First-principles data

rhombohedral KNbO₃ (R3m) by GGA-PBEsol (remark: doubtful: it includes the strain energy of another functional's geometry) => formation energy -2.52 eV/atom; vs experimental value: KNbO3 (orthorhombic perovskite, Amm2): formation enthalpy = -2.769 eV/atom (powder, 298 K, oxide melt solution calorimetry with thermochemical cycle)
MoGeSi (I4mm) by GGA-PBE => density of states within about 0.4 eV of the Fermi level 0.173 states/eV per atom
monoclinic BiSb₃Te₆ (Cm) by PBE+D3(BJ) => volume 32.0 Å³/atom
rhombohedral InAlPAs(112̄0) surface (R3m), 6.2 Å thick film by GGA-PBE => surface energy 0.61 J/m2
orthorhombic Si₃Ge₂Sn(100) surface (Imm2), H-capped slab of thickness 8.0 Å by GGA-PBEsol => electron affinity 3.59 eV
TaNbCo4 (F-43m), neutral Ta vacancy, 24-atom cell by GGA-PBE => density of states within about 0.4 eV of the Fermi level 1.466 states/eV per atom, spin polarisation near the Fermi level -10.97 %, largest spin moment on one atom 0.469 μB
cubic manganese selenide (MnSe) (Fm3̄m) by GGA-PBEsol (remark: not the ground state) => net magnetic moment 2.16 μB/atom
cubic Al-Zn compound Al₃Zn (Pm3̄m) by GGA-PBE => volume 16.3 Å³/atom
rhombohedral MgSiN₂ (R3̄m) by GGA-PBEsol => theoretical band gap 4.26 eV; vs experimental value: MgSiN2 (wurtzite-type superstructure, orthorhombic, Pna21): band gap = 5.6 eV (powder, X-ray absorption and emission spectroscopy)
hexagonal Ti-Ag compound Ti₃Ag(0001) surface (P6₃/mmc), 4.8 Å thick film by GGA-PBEsol => work function 4.28 eV
trigonal In₃GaTeSe₃ (P3m1), S(Te) center, 1-in-4 replacement by r²SCAN+D3(BJ) => substitution energy -0.92 eV
rhombohedral Cd₅SSe₂Te₂ (R3m), Sb(Te) center (site 1 of 2), x_Sb = 16.7% by GGA-PBE (remark: doubtful: the moment doesn't fit the electron count, so bands are partly filled on this k-mesh) => net spin moment of the cell 0.556 μB, largest spin moment on one atom 0.099 μB